First-principles data

r²SCAN gives CaBiO2Cl (Cmcm) an atomic volume of 19 Å3/atom.
r²SCAN gives HfTi (P-6m2) an atomic volume of 20 Å3/atom.
optB86b-vdW predicts that InCl3 (indium(III) chloride) (C2/m) has an atomic volume of 27 Å3/atom.
r²SCAN+rVV10 predicts that Lu2CaTe2Br4 (C2/m) has an atomic volume of 33 Å3/atom.
Experiment gives CaCu3Ti4O12 (Im-3) a volume of 10.01 Å³/atom (diffraction). r²SCAN+U predicts that A-site-ordered perovskite CCTO has an atomic volume of 10 Å3/atom.
In experiments on CsI3 (Pnma), the volume is 47.45 Å³/atom (diffraction). PBE gives CsI3 (R-3m) an atomic volume of 52 Å3/atom.
r²SCAN+rVV10 gives CaCs2GeI6 (Amm2) an atomic volume of 44 Å3/atom.
r²SCAN predicts that Bi3LaCaBa2 (P213) has an atomic volume of 39 Å3/atom.